When caesium hydroxide (CsOH) (space group Cmc2₁) is calculated with optB86b-vdW, the unit-cell parameter a is 4.324 Å, the cell length b is 11.357 Å and the unit-cell parameter c is 4.415 Å.

Measurements on HfC (Fm-3m) find a = 4.641 Å. We ran optB86b-vdW on rock-salt HfC (space group Fm-3m) and found that its unit-cell parameter a is 4.634 Å.

We ran revPBE+D3 on holmium manganite (HoMnO₃) (space group P6₃cm) and found that its isotropic modulus of rigidity is 71.5 GPa, its isotropic Young's modulus is 186 GPa, its orientation-averaged Poisson's ratio is 0.303, its C11 is 213 GPa, its C12 is 107 GPa and its C13 is 122 GPa.

When CaFe4Sb12 (space group Im-3) is calculated with MS2, the Fe spin magnetic moment m_s is 0.85 μB.

We ran r²SCAN on NiSO4·H2O (space group C2/c) and found that its C33 is 100 GPa, its C44 is 37.3 GPa and its C66 is 27.2 GPa.

In experiments on LaRh2 (Fd-3m), the volume is 18.49 Å³/atom (diffraction). We ran MS2 on C15 LaRh2 (space group Fd-3m) and found that its volume per atom is 18.2 Å^3/atom.

Experiment gives AgInSe2 (I-42d) a formation enthalpy of -241.8 kJ/mol. When tetragonal AISe is calculated with HSEsol, the E_f is -0.53 eV/atom.

In the lab, KPb2Cl5 (P21/c) shows a band gap of 4.79 eV (monoclinic). We ran PBE on potassium lead chloride (KPb₂Cl₅) (space group P2₁/c) (remark: it relaxed far from the starting structure) and found that its calculated energy band gap is 3.66 eV.

We ran r2SCAN0 on tetragonal bismuthyl bromide (space group P4/nmm) (remark: without LO-TO splitting) and found that its highest optical phonon frequency at Γ is 502 cm⁻¹.

When Na3VB6O13 (P212121) is measured, the volume is 10.77 Å³/atom (273 K, diffraction). We ran PBE+D3 on Na3VB6O13 (space group P212121) and found that its volume per atom is 10.7 Å^3/atom.

When Li2In2GeSe6 (Cc) is measured, a = 12.723, b = 7.453, c = 12.67 Å (single crystal, 296 K, single-crystal diffraction, on the paper's own axes). We ran PBE0 on Li₂In₂GeSe₆ (space group Cc) and found that its unit-cell parameter a is 12.860 Å, its cell length b is 7.554 Å, its unit-cell parameter c is 12.782 Å and its beta is 109.70 degrees.

We ran revPBE on Cs₂ZnGe₃Se₈ (space group P2₁2₁2₁) (remark: it relaxed far from the starting structure) and found that its E_f is -0.65 eV/atom.